DFT results

At the PBEsol level, Pu2Co (P-62m) shows a cell volume per atom of 19.3 A^3/atom.
According to PET-OMat-S (machine-learned potential), BeSiSb2 (Amm2) has a cell volume per atom of 25.1 A^3/atom.
At the SevenNet-0 (machine-learned potential) level, palladosilicide (palladium silicide) shows a cell volume per atom of 14.6 A^3/atom. Experimentally, it has a volume of 13.94 Å³/atom (diffraction).
At the r²SCAN level, SrPtCuGa2 (P4/nmm) (+1% biaxial strain in the (001) plane) shows a cell volume per atom of 19.4 A^3/atom.
At the r²SCAN level, CuCoIrNb (F-43m) shows a cell volume per atom of 13.6 A^3/atom.
According to PBEsol, ordered Sn0.5Ge0.5 (Amm2) has a cell volume per atom of 22.7 A^3/atom.
At the BEEF-vdW level, silicon diselenide (C222_1) shows a cell volume per atom of 29.7 A^3/atom. Experiment gives SiSe2 (Ibam) a volume of 28.28 Å³/atom (diffraction).
At the PET-OMat-S (machine-learned potential) level, Ni6Ti7 (R-3m) (biaxial ε_∥ = +1.5%, (0001) plane) shows a cell volume per atom of 13.9 A^3/atom.
At the PET-OMat-S (machine-learned potential) level, Ni14CoMn (Amm2) shows a cell volume per atom of 10.9 A^3/atom.
At the PET-OMat-S (machine-learned potential) level, Sn2Si4GeC (Pm) shows a cell volume per atom of 21.3 A^3/atom.
At the PET-OMAD-S+D3(BJ) (machine-learned potential) level, HfOBr2 (R3m) (at 0.5 GPa) shows a cell volume per atom of 19.2 A^3/atom.
According to LDA, Sc3S4 (Cmmm) has a cell volume per atom of 18.5 A^3/atom.
At the r²SCAN level, AlB2-type plutonium diboride (P6/mmm) (remark: not the ground state) shows a cell volume per atom of 11.8 A^3/atom. As measured, PuB2 (P6/mmm) has a volume of 11.38 Å³/atom (diffraction).
At the MACE-MPA-0 (machine-learned potential) level, Bi2LaIn2Ag (P-3m1) shows a cell volume per atom of 28.7 A^3/atom.
At the PBEsol level, TaK2Br6 (Fm-3m) (biaxial ε_∥ = -1.5%, (001) plane) shows a cell volume per atom of 30.2 A^3/atom.
At the BEEF-vdW level, LiNi2AgSc4 (R-3m) shows a cell volume per atom of 17.9 A^3/atom.